## CrCl2 in P21/c
r2SCAN+rVV10 results
V/N: 21 Å³/atom
experiment: CrCl2 (Pnnm): volume = 23.00 Å³/atom (diffraction)